1. zinc-blende InAs (F-43m), +2.4% biaxial strain in the (111) plane: PBEsol+D3(BJ) (remark: without LO-TO splitting) top zone-centre optical mode 218 cm^-1; vs expt.: unstrained InAs (zinc blende, F-43m): highest zone-centre phonon = 218.7 cm⁻¹ (300 K, micro-Raman backscattering)